Simulation summary

We ran HSE on Sb substituting for Ge in TiGeO4 (space group P21212) (1 in 8) (remark: doubtful: the run may have ended in a false, metastable or unconverged electronic or spin state) and found that its calculated largest energy gap near the Fermi level is 3.870 eV and its calculated HOMO-LUMO gap is 0.000 eV. We ran PBEsol+D3(BJ) on a Pb_{Ga} center (site 1 of 6) in InGa6P7 (space group R3m) (substituted fraction x = 1/18) and found that its calculated largest energy gap near the Fermi level is 0.578 eV and its calculated HOMO-LUMO gap is 0.000 eV. When a Li_{i}× center in V5O12 (space group P1) (supercell of 34 atoms) is calculated with HSE, the calculated largest energy gap near the Fermi level is 2.276 eV, the calculated HOMO-LUMO gap is 2.276 eV, the total magnetization of the cell is 3 Bohr magnetons and the maximum spin magnetic moment on a single atom is 0.784 Bohr magnetons. When undoped Si3N4 (cubic spinel, Fd-3m) is measured, the band gap is 4.8 eV (powder, soft X-ray absorption and emission spectroscopy). We ran HSE on an Ag_{Si} center in β-Si3N4 (space group P63/m) (substituted fraction x = 1/18) and found that its calculated largest energy gap near the Fermi level is 3.931 eV, its calculated HOMO-LUMO gap is 0.874 eV, its total magnetization of the cell is 3 Bohr magnetons and its maximum spin magnetic moment on a single atom is 0.683 Bohr magnetons. When a Se_{S} center (site 3 of 4) in HgZn3S4 (space group Pm) (substituted fraction x = 1/16) is calculated with SOGGA11-X, the calculated largest energy gap near the Fermi level is 4.067 eV and the calculated HOMO-LUMO gap is 4.067 eV. When an ultrathin sheet of Cu2TeCl6 is calculated with HSE, the calculated largest energy gap near the Fermi level is 2.620 eV and the calculated HOMO-LUMO gap is 2.620 eV. When a V_{Ti}× center in SrCaTi2O6 (space group I-42m) (supercell of 40 atoms) is calculated with HSEsol, the calculated largest energy gap near the Fermi level is 1.799 eV, the calculated HOMO-LUMO gap is 0.326 eV, the total magnetization of the cell is 4 Bohr magnetons and the maximum spin magnetic moment on a single atom is 0.438 Bohr magnetons. In the lab, undoped AgAlO2 (3-layer polytype, R-3m) shows a band gap of 3.2 eV (powder, diffuse reflectance). When Mo substituting for Al in delafossite AgAlO2 (space group R-3m) (1 in 7) is calculated with r²SCAN (remark: doubtful), the calculated largest energy gap near the Fermi level is 1.140 eV. As measured, undoped Bi2O3 (P21/c) has a band gap of 2.8 eV (approximate). We ran DSH on a Sb_{Bi} center (3-fold site) in HP-Bi2O3 (space group P31c) (substituted fraction x = 1/16) and found that its calculated largest energy gap near the Fermi level is 3.061 eV and its calculated HOMO-LUMO gap is 3.061 eV. We ran HSE on a neutral O vacancy (6-fold site) in NaYO2 (space group C2/c) (32-atom cell) and found that its calculated largest energy gap near the Fermi level is 3.386 eV and its calculated HOMO-LUMO gap is 1.951 eV. Measurements on Gd2SiO5 (P21/c) find a band gap of 5.95 eV (monoclinic, single crystal). When monoclinic Gd2SiO5 is calculated with HISS, the calculated largest energy gap near the Fermi level is 7.176 eV, the calculated HOMO-LUMO gap is 7.176 eV and the maximum spin magnetic moment on a single atom is 6.876 Bohr magnetons. When SrCaAgBi (space group F-43m) is calculated with HSE (remark: doubtful), the calculated largest energy gap near the Fermi level is 0.579 eV and the calculated HOMO-LUMO gap is 0.579 eV. When BrCl (space group Cmcm) is calculated with evGW@r2SCAN, the calculated largest energy gap near the Fermi level is 4.631 eV and the calculated HOMO-LUMO gap is 4.631 eV. Experimentally, undoped InGaO3 (β-Ga2O3 type, C2/m) has a band gap of 3.3 eV (approximate). When a Be_{In} center in hexagonal InGaO3 (space group P63/mmc) (substituted fraction x = 1/6) is calculated with DD-PBE0, the calculated largest energy gap near the Fermi level is 2.617 eV, the calculated HOMO-LUMO gap is 0.904 eV, the total magnetization of the cell is 1 Bohr magnetons and the maximum spin magnetic moment on a single atom is 0.352 Bohr magnetons. We ran HSE on K2CuSb (space group Cmcm) and found that its calculated largest energy gap near the Fermi level is 1.744 eV and its calculated HOMO-LUMO gap is 1.744 eV. We ran r2SCAN+rVV10 on a neutral Li interstitial in RbKPb2As2 (space group P3m1) (24-atom cell) and found that its calculated largest energy gap near the Fermi level is 0.514 eV and its calculated HOMO-LUMO gap is 0.000 eV. When a Se_{Te}× center (site 2 of 3) in Pb4SeTe3 (space group Pm) (supercell of 32 atoms) is calculated with evGW0@r2SCAN, the calculated largest energy gap near the Fermi level is 0.647 eV and the calculated HOMO-LUMO gap is 0.647 eV. When Ba2BiTaO6 (R-3) is measured, the band gap is 3.2 eV (film, 40 nm, optical absorption). We ran r2SCAN+D3(BJ) on a Ru_{Ta} center in rhombohedral double perovskite Ba2BiTaO6 (substituted fraction x = 1/4) and found that its calculated largest energy gap near the Fermi level is 0.945 eV and its calculated HOMO-LUMO gap is 0.945 eV. We ran DFT-LDA on an Y_{In}× center (site 1 of 2) in YSc3In2N6 (space group P3m1) (supercell of 48 atoms) and found that its calculated largest energy gap near the Fermi level is 0.440 eV and its calculated HOMO-LUMO gap is 0.440 eV. We ran GGA-PBEsol on a V_{Y}× center in YBiO2F2 (space group P-4m2) (supercell of 24 atoms) and found that its calculated largest energy gap near the Fermi level is 1.874 eV and its calculated HOMO-LUMO gap is 0.294 eV. When Ta2NbVO10 (space group Amm2) is calculated with DD-RSH-CAM, the calculated largest energy gap near the Fermi level is 4.717 eV and the calculated HOMO-LUMO gap is 4.717 eV. When a Fe_{Mg} center in MgC2 (space group P42/mnm) (substituted fraction x = 1/16) is calculated with HSE, the calculated largest energy gap near the Fermi level is 2.547 eV, the calculated HOMO-LUMO gap is 2.547 eV, the total magnetization of the cell is 2 Bohr magnetons and the maximum spin magnetic moment on a single atom is 2.067 Bohr magnetons. As measured, undoped YNbO4 (C2/c) has a band gap of 4.1 eV. When a Gd_{Nb} center in M-YNbO4 (substituted fraction x = 1/4) is calculated with HSE, the calculated largest energy gap near the Fermi level is 3.006 eV, the calculated HOMO-LUMO gap is 1.812 eV, the total magnetization of the cell is 5 Bohr magnetons and the maximum spin magnetic moment on a single atom is 6.891 Bohr magnetons. When KNaMg2P2 (space group P4mm) is calculated with HLE17, the calculated largest energy gap near the Fermi level is 2.152 eV and the calculated HOMO-LUMO gap is 2.152 eV. We ran RS-DDH on Mg3S2Se (space group Immm) and found that its calculated largest energy gap near the Fermi level is 3.575 eV and its calculated HOMO-LUMO gap is 3.575 eV. When undoped MgO (rock-salt, Fm-3m) is measured, the band gap is 7.8 eV (approximate). We ran vdW-DF3-opt1 on Pb substituting for Mg in MgO (space group Fm-3m) (1 in 27) and found that its calculated largest energy gap near the Fermi level is 2.768 eV and its calculated HOMO-LUMO gap is 2.768 eV. When a Cr_{Al} center in orthorhombic YAlO3 (substituted fraction x = 1/8) is calculated with r²SCAN, the calculated largest energy gap near the Fermi level is 3.622 eV and the calculated HOMO-LUMO gap is 3.622 eV. When MgHgSeTe (space group Pmm2) is calculated with DFT-LDA, the calculated largest energy gap near the Fermi level is 0.345 eV and the calculated HOMO-LUMO gap is 0.345 eV. We ran HSE on a Ba_{K} center in Rb2KNbO4 (space group I-42m) (substituted fraction x = 1/4) (remark: doubtful: the moment doesn't fit the electron count, so bands are partly filled on this k-mesh) and found that its calculated largest energy gap near the Fermi level is 4.167 eV, its calculated HOMO-LUMO gap is 0.000 eV, its total magnetization of the cell is 0.501 Bohr magnetons and its maximum spin magnetic moment on a single atom is 0.039 Bohr magnetons. We ran CAM-B3LYP on an O_{i}× center in KHClI (space group Pm) (supercell of 32 atoms) and found that its calculated largest energy gap near the Fermi level is 7.252 eV and its calculated HOMO-LUMO gap is 7.252 eV. We ran ωB97X on a Te_{I} center (5-fold site) in KSnFI2 (space group P21/m) (substituted fraction x = 1/12) (remark: doubtful) and found that its calculated largest energy gap near the Fermi level is 5.103 eV. When an As_{P} center (site 3 of 3) in InAl4P3Sb2 (space group Cm) (substituted fraction x = 1/9) is calculated with AM05, the calculated largest energy gap near the Fermi level is 1.017 eV and the calculated HOMO-LUMO gap is 1.017 eV.